Computed values

r²SCAN+U run on La5Cr5O14 (space group #15), (251)-oriented surface finished: surface energy per unit area = 1.45 J/m²
r2SCAN meta-GGA run on TmPtScO5 (space group #156) finished: mass density = 8.55 g/cm3, signed distance to the hull of all other phases (positive above) = 69 meV atom⁻¹
r²SCAN+rVV10 run on Ga2TeSe (space group Cm) finished: formation energy from the elements = -0.53 eV atom⁻¹
r2SCAN meta-GGA run on Nb5O6 (space group #12) finished: total magnetic moment per atom = 0.00 μ_B/atom
DFT (PBEsol) run on Zr3Co2Ni2Sn3 (space group I-4m2) finished: formation energy from the elements = -0.58 eV atom⁻¹
r2SCAN meta-GGA run on Cs12C2Te5 (space group #189) finished: average volume per atom = 49.0 A^3/atom
r²SCAN+rVV10 run on Mo5O14Cl2 (space group P21), (001) surface finished: surface energy per unit area = 0.10 J/m²
r²SCAN+rVV10 run on K3As (space group P63/mmc) finished: reaction energy ΔE_rxn for loss of As(s) = 1.87 eV per As atom
r²SCAN+rVV10 run on Au2WSiTe5 (space group P-1) finished: mass density = 8.13 g/cm3, signed distance to the hull of all other phases (positive above) = 85 meV atom⁻¹, E_coh = 3.74 eV atom⁻¹, Fermi-level density of states = 0.14 per eV per atom
r²SCAN+rVV10 run on In2AsN (space group I4/mcm) finished: average volume per atom = 19.7 A^3/atom
DD-RSH-CAM with spin-orbit coupling run on Mg2Ge2O4(O2) (space group #5) finished: calculated E_gap = 6.08 eV; vs lab value: Mg2Ge2O4(O2) (Pbca): optical gap = 5.68 eV (polycrystal, 295 K, diffuse reflectance)
r²SCAN+rVV10 run on GaMoTe2 (space group #2) finished: formation energy from the elements = -0.29 eV atom⁻¹
r2SCAN meta-GGA run on MoBC (space group #186) finished: bulk modulus B = 342 GPa
r2SCAN meta-GGA run on La2CdIn (space group #225) finished: site magnetic moment (max.) = 0.20 Bohr magnetons, saturation magnetisation μ_0M_s = 0.08 T, modulus of the electron spin polarization P(EF) = 7 %, E(lowest non-FM order) − E(FM) = 10 meV per magnetic atom
r2SCAN meta-GGA run on Sc2In2N3 (space group P-3m1) finished: formation energy from the elements = -1.20 eV atom⁻¹
HSE06 hybrid DFT run on Ba3Mn4Zn4As4Te5 (space group #131) finished: calculated minimum direct band gap = 1.24 eV, calculated band gap with SOC = 1.16 eV
r2SCAN meta-GGA run on Tl2Ba2GeSe5 (space group I4/m) finished: average volume per atom = 31.5 A^3/atom
r2SCAN meta-GGA run on CaTiC (space group P4/nmm) finished: mass density = 2.70 g/cm3, signed distance to the hull of all other phases (positive above) = 47 meV atom⁻¹, E_coh = 5.40 eV atom⁻¹, Fermi-level density of states = 0.33 per eV per atom
HSE06 hybrid DFT run on Ba2AgNbO6 (space group Fm-3m) finished: site magnetic moment (max.) = 0.81 Bohr magnetons, saturation magnetisation μ_0M_s = 0.00 T, E(lowest non-FM order) − E(FM) = -119 meV per magnetic atom
r2SCAN meta-GGA run on SrFe4Si2P2 (space group P4/mmm) finished: total magnetic moment per atom = 0.00 μ_B/atom
r2SCAN meta-GGA run on iron(II) sulfide (space group #69) finished: formation energy from the elements = -0.55 eV atom⁻¹; vs lab value: FeS (α, P-62c): formation enthalpy = -95.06 kJ/mol (298.15 K)
r2SCAN meta-GGA run on 4H-germanium, (21-30)-oriented surface finished: surface energy per unit area = 1.18 J/m²; vs lab value: Ge (Fd-3m): surface energy = 1.06 J/m² ({111} implied)
r2SCAN meta-GGA run on MgSc2MoO6 (space group #146) finished: average volume per atom = 11.3 A^3/atom
r2SCAN meta-GGA run on CsK4GeO4(NH2) (space group #5) finished: average volume per atom = 17.1 A^3/atom